DFT results

| compound | space group | case | functional | remark | result | measured |
|---|---|---|---|---|---|---|
| ZrTiSi$_2$ | - | (100) film, ~8 Å thick, indexed on the ordered crystal's axes | DFT (r2SCAN) | - | electronic density of states near the Fermi level (within about 0.2 eV) 0.505 states/eV per atom | - |
| Na$_4$Mg$_4$Sb$_3$P | Cm | - | AM05 | doubtful: it includes the strain energy of another functional's geometry | enthalpy of mixing ΔH$_{mix}$ from the P63mc end members NaMgP and NaMgSb 19.62 meV per atom | - |
| L10 CoPt | - | - | PET-OMat-S (machine-learned potential) | - | mean atomic volume 13.4 Å3/atom | volume 13.34 Å³/atom (diffraction) |
| GeSi$_2$N$_4$ (010) | P2$_1$/m | 6.0 Å slab | DFT (PBE) | - | electron affinity χ 4.60 eV | - |